DFT results

Calculations on Co4Rh (No. 166) (ε_[0001] = +1.5%, uniaxial) with DFT (PBEsol) yield an electronic density of states near the Fermi level (within about 0.2 eV) of 1.277 states/eV per atom, a spin polarization near the Fermi level of -43.42 %, a maximum site-projected spin moment of 1.728 μB, a strain energy per atom of 2.809 meV/atom and a σ_uniaxial (tensile > 0) of 5.681 GPa. Calculations on ordered Sn0.5Ge0.5O2 (No. 65) ((001) plane strained biaxially by +3%) with GW (G₀W₀@PBE) yield a computed direct gap E_g,dir of 2.319 eV. Calculations on TaBiPb2O6 (No. 38) ((100) plane strained biaxially by +3%) with DFT (PBEsol) yield a distance from tantalum to the furthest atom in its first coordination sphere of 1.909 angstrom and an out-of-plane strain ε_⊥ for the (100) orientation of -1.881 %. Calculations on Al4ScYN6 (No. 8) with DFT (PBE) yield a computed E_gap of 1.39 eV. With DFT (PBE), we obtain for Al4NbMo (No. 3) (under 7.5 GPa pressure) a length of lattice vector a of 4.848 angstrom, a unit-cell edge length b of 6.830 angstrom, a lattice parameter c of 8.367 angstrom, a calculated density of 5.337 g/cm^3, a mean nearest-neighbour distance of 2.622 angstrom and a minimum distance from Mo to its nearest neighbors of 2.593 angstrom. With DFT (PBEsol), we obtain for Rh2PdO4 (No. 227) a V/N of 11.7 Å3/atom. Calculations on ordered Cd0.5Zn0.5O (No. 160) ((0001) plane strained biaxially by +2%) with PET-OMat-S (machine-learned potential) yield a lowest q = 0 optical phonon frequency ν_opt (minus sign if imaginary) of 69.20 cm^-1. With rev-vdW-DF2, we obtain for Nb2SnS6 (No. 164) (remark: without LO-TO splitting) a top zone-centre optical mode of 376 cm^-1. With DFT (PBEsol), we obtain for Sc3YIn4N8 (No. 156) ((11-20) plane strained biaxially by -3%) a reciprocal of the direction-averaged inverse hole effective mass of 3.096 m0, a strain energy per atom of 11.73 meV/atom and an average in-plane stress (tensile positive) of -3.647 GPa. Calculations on Bi2ZnK4 (No. 20) with DFT (PBE) (remark: doubtful: it includes the strain energy of another functional's geometry) yield an enthalpy of formation of -0.37 eV/atom. Calculations on tungsten trisulphide (No. 113) (under 0.5 GPa pressure) with optB88-vdW yield a V/N of 29.8 Å3/atom. With GFN1-xTB (tight binding), we obtain for WMoS4 (P-6m2) (+1% uniaxial strain along [0001]) (remark: doubtful: it relaxed to a cell whose proportions differ from the given one's by over 8%) a lowest q = 0 optical phonon frequency ν_opt (minus sign if imaginary) of 20.88 cm^-1. With DFT (PBEsol), we obtain for Al2GaInSe6 (No. 164) an electronic density of states near the Fermi level (within about 0.2 eV) of 0.365 states/eV per atom. Calculations on cubic lead difluoride (initial structure: fluorite) with PET-MAD-S 1.6 (machine-learned potential) yield a V/N of 17.4 Å3/atom. When it is measured, the volume is 18.02 Å³/atom (diffraction). With rev-vdW-DF2, we obtain for titanium diselenide (No. 164) (lattice fixed to that of HfSe2) an average Fermi velocity of 2.474 10⁵ m/s. Calculations on TaSiC2 (No. 156) (P3m1 ordered phase, 25% dissimilar pairs) with SevenNet-0 (machine-learned potential) yield an enthalpy of formation of -0.16 eV/atom. Calculations on Y2HfTiO7 (Cm) with DFT (PBEsol) yield a minimum distance from Hf to its nearest neighbors of 1.950 angstrom and a distance from hafnium to the furthest atom in its first coordination sphere of 1.992 angstrom. Calculations on Cu3Ni2 (No. 12) (+2.4% (001) biaxial strain, out-of-plane dimension fixed) with DFT (PBE) (remark: doubtful) yield an electronic density of states near the Fermi level (within about 0.2 eV) of 0.796 states/eV per atom and a strain energy per atom of 13.63 meV/atom. Calculations on Cd4Hg2S3Se3 (P3m1) with Stillinger-Weber (force field) yield a c44 of 27.64 GPa, a VRH Poisson's ratio of 0.276, a polycrystalline longitudinal elastic wave velocity v_l of 3.983 km/s, a speed of sound (shear waves, polycrystal) of 2.215 km/s and a θ_D^el of 246.8 K. Calculations on GaIn2PAs2 (No. 156) (+3% axial strain along [0001] at fixed cross-section) with r2SCAN meta-GGA yield a strain energy per atom of 9.024 meV/atom and a σ_uniaxial (tensile > 0) of 3.694 GPa. Calculations on VTiZr2Si4 (No. 25) (under 12 GPa pressure) with AM05 yield a V/N of 14.7 Å3/atom. With SevenNet-0 (machine-learned potential), we obtain for Al2GaAsSb2 (No. 156) ((0001) plane strained biaxially by -2.25%) a lowest q = 0 optical phonon frequency ν_opt (minus sign if imaginary) of 39.03 cm^-1. Calculations on Hg6SeS2Te3 (No. 157) (-2.25% (10-10) biaxial strain, out-of-plane dimension fixed) with DFT (PBEsol) (remark: doubtful) yield a strain energy per atom of 10.52 meV/atom. Calculations on Hf3Si3N8 (R3) with r²SCAN+rVV10 (remark: doubtful: it includes the strain energy of another functional's geometry) yield an enthalpy of formation of -1.45 eV/atom. Calculations on hexagonal SnPt with PW91 yield a lowest q = 0 optical phonon frequency ν_opt (minus sign if imaginary) of 72.82 cm^-1. With DFT (PBEsol), we obtain for CaSrFeBiO6 (F-43m) (remark: not the ground state) a V/N of 13.1 Å3/atom. Calculations on cubic scandium(III) oxide (No. 206) with DFT (PBE) yield an electron band mass of 1.14 m0. With DFT (PBEsol), we obtain for fergusonite YNbO4 (C2/c) (at 5 GPa) a H − H(P-4m2) of -194.2 meV/atom. With AM05, we obtain for Ni5CoO6 (No. 164) ((0001) plane strained biaxially by -1.2%) a V/N of 8.7 Å3/atom. Calculations on CrMo2TiB4 (No. 38) ((100) plane strained biaxially by +2%) with DFT (PBEsol) yield a magnetization M of 0.05 Bohr magnetons per atom. Calculations on zinc-blende BP (F-43m) with rev-vdW-DF2 yield a bulk modulus K of 164 GPa. Experimentally, BP (F-43m) has a bulk modulus of 173 GPa (zinc blende, elastic measurements). Calculations on Cd3Hg2S4Se (No. 160) with Stillinger-Weber (force field) yield a c44 of 28.54 GPa.